{"formula": "Al2CS", "sg": "No. 156", "case": "-2.4% biaxial strain in the (11-20) plane, other dimensions held", "xc": "PBEsol", "hole mass (harmonic mean over directions) [m_e]": 0.545, "energy relative to the unstrained cell [meV/atom]": 14.53, "mean in-plane stress, positive in tension [GPa]": -6.301}
{"formula": "Ni3O4", "sg": "Fd-3m", "xc": "PET-OMat-S (machine-learned potential)", "volume [Å³/atom]": 10.3}
{"formula": "Ba3SnTi2O9", "sg": "P4/mmm", "xc": "MACE-MPA-0 (machine-learned potential)", "volume [Å³/atom]": 13.6}
{"formula": "NiCuAl2", "sg": "No. 10", "xc": "PBE", "density of states within about 0.2 eV of the Fermi level [states/eV per atom]": 0.361, "mean Fermi velocity [10⁵ m/s]": 6.705}
{"formula": "Ga5AlN6", "sg": "Cm", "case": "+2.4% biaxial strain in the (010) plane, other dimensions held", "xc": "HSE06@PBE", "calculated band gap [eV]": 2.89}
{"formula": "zinc-blende AlAs", "sg": "F-43m", "case": "-1.2% uniaxial strain along [001]", "xc": "PBE", "mean electron effective mass [m_e]": 0.33, "measured": "unstrained AlAs (F-43m): electron mass 0.71 m_e (density-of-states, X minimum)"}
{"formula": "wurtzite InP", "xc": "GFN1-xTB (tight binding)", "shear modulus (Hill average) [GPa]": 25.49, "Young's modulus (Hill average) [GPa]": 67.94, "elastic constant C11 [GPa]": 103.3, "elastic constant C12 [GPa]": 51.99, "elastic constant C13 [GPa]": 43.18, "elastic constant C33 [GPa]": 126.6, "measured": "InP (F-43m): Young's modulus 89 GPa; InP (zincblende, F-43m): shear modulus 36.5 GPa (isotropic polycrystal average)"}
{"formula": "ordered MoS0.5Se1.5", "sg": "No. 164", "xc": "HSE06", "calculated smallest direct gap [eV]": 1.273}
{"formula": "Ag5LiF6", "sg": "No. 164", "xc": "PBE", "formation energy [eV/atom]": -1.26}
{"formula": "Ag3LiCl2Br2", "sg": "R-3m", "case": "at 1 GPa", "xc": "PBE", "lattice constant a [Å]": 3.924, "lattice constant c [Å]": 39.30, "density [g/cm³]": 5.336, "mean distance to the nearest neighbour [Å]": 2.770, "mean distance from the Li site to its 6 nearest neighbours [Å]": 2.651}
{"formula": "Y2ScInN4", "sg": "No. 160", "case": "-1.2% biaxial strain in the (11-20) plane", "xc": "PBEsol", "strain normal to the (11-20) plane [%]": 0.738}
{"formula": "NiV2", "sg": "No. 225", "xc": "SevenNet-l3i5 (machine-learned potential)", "formation energy [eV/atom]": 0.46}
{"formula": "In2GaAlS6", "sg": "No. 187", "xc": "PBEsol", "bulk modulus [GPa]": 83}
{"formula": "CoTiF6", "sg": "No. 225", "xc": "r²SCAN", "remark": "not the ground state", "volume [Å³/atom]": 14.4}
{"formula": "CdI2-type SnSe2", "case": "+0.75% uniaxial strain along [11-20]", "xc": "revPBE+D3(BJ)", "volume [Å³/atom]": 24.9, "measured": "unstrained SnSe2 (P-3m1): volume 25.74 Å³/atom (diffraction)"}
{"formula": "In2GaScN4", "sg": "No. 156", "xc": "PBEsol", "volume [Å³/atom]": 14.1}
{"formula": "HfZr2TiO8", "sg": "No. 111", "case": "-0.75% uniaxial strain along [001]", "xc": "PBEsol", "mean transverse strain [%]": 0.219}
{"formula": "InN", "case": "+1.5% biaxial strain in the (0001) plane, other dimensions held", "xc": "PBE+D3", "remark": "without LO-TO splitting", "highest zone-center phonon frequency [cm-1]": 529, "measured": "InN (F-43m): highest zone-centre phonon 457 cm⁻¹ (film, Raman scattering)"}
{"formula": "TlGaSSe", "sg": "No. 187", "case": "+2% uniaxial strain along [11-20]", "xc": "rVV10", "lattice constant c [Å]": 16.21, "density [g/cm³]": 5.836, "mean distance to the nearest neighbour [Å]": 2.586, "shortest distance from Ga to its first shell of neighbours [Å]": 2.448, "longest distance from Ga to its first shell of neighbours [Å]": 2.498, "mean transverse strain [%]": -0.564}
{"formula": "Ni", "sg": "Im-3m", "xc": "PBEsol", "density of states within about 0.2 eV of the Fermi level [states/eV per atom]": 1.699, "mean Fermi velocity [10⁵ m/s]": 2.655, "spin polarisation near the Fermi level [%]": -57.53, "largest spin moment on one atom [μB]": 0.541, "energy relative to the fcc structure [meV/atom]": 103.6, "measured": "Ni (Fm-3m): ordered moment 0.62 μB (for Ni, neutron scattering)"}
{"formula": "Li2CeYSe4", "sg": "No. 12", "xc": "PBEsol", "remark": "doubtful: the average over energy may be far from the value at the Fermi level itself, and can even change the other way", "spin polarisation near the Fermi level [%]": 94.24}
{"formula": "Y2Cr2O3S3", "sg": "P-4m2", "case": "on the lattice of Y2Ti2O3S3", "xc": "PBEsol", "density of states within about 0.2 eV of the Fermi level [states/eV per atom]": 0.346, "spin polarisation near the Fermi level [%]": 91.43, "largest spin moment on one atom [μB]": 2.655}
{"formula": "AgCuAuSn", "sg": "No. 216", "xc": "MACE-MPA-0 (machine-learned potential)", "elastic constant C11 [GPa]": 78.25, "elastic constant C12 [GPa]": 94.28, "elastic constant C44 [GPa]": 16.52}
{"formula": "Pb2BiVO6", "sg": "No. 123", "xc": "PBE", "remark": "not the ground state; doubtful: it includes the strain energy of another functional's geometry", "formation energy [eV/atom]": -1.29}
{"formula": "CrTaC2", "sg": "P4/mmm", "xc": "revPBE", "lowest optical phonon at the zone centre (negative if imaginary) [cm⁻¹]": 159.3}
{"formula": "Nb6AsP5", "sg": "No. 44", "case": "+2.4% uniaxial strain along [010], other dimensions held", "xc": "MACE-MPA-0 (machine-learned potential)", "energy relative to the unstrained cell [meV/atom]": 9.237, "uniaxial stress, positive in tension [GPa]": 7.440}
{"formula": "TiMo5", "sg": "No. 123", "case": "+1% uniaxial strain along [100]", "xc": "PBE", "volume [Å³/atom]": 15.9}
{"formula": "ordered Rb0.5Li0.5S", "sg": "No. 156", "xc": "PBEsol", "lowest optical phonon at the zone centre (negative if imaginary) [cm⁻¹]": -127.3}
{"formula": "RbSbF6", "sg": "No. 148", "case": "+1.2% biaxial strain in the (10-10) plane", "xc": "PBEsol", "volume [Å³/atom]": 16.8}
{"formula": "GeBi2Te4", "case": "two-dimensional (2D) nanosheet, +1.6% uniaxial strain in its plane, at right angles to a shortest lattice vector", "xc": "PBE", "energy relative to the unstrained cell [meV/atom]": 1.286, "uniaxial stress, positive in tension [N/m]": 1.212, "hole mass (harmonic mean over directions) [m_e]": 0.674}
{"formula": "alpha-MoTe2", "case": "+2% biaxial strain in the (0001) plane, other dimensions held", "xc": "rev-vdW-DF2", "remark": "without LO-TO splitting", "highest zone-center phonon frequency [cm-1]": 280, "measured": "unstrained MoTe2 (P63/mmc): highest zone-centre phonon 290 cm⁻¹ (micro-Raman)"}
{"formula": "ScIn2AlN4", "sg": "No. 99", "case": "+2.4% uniaxial strain along [110]", "xc": "MS2", "hole mass (harmonic mean over directions) [m_e]": 0.689}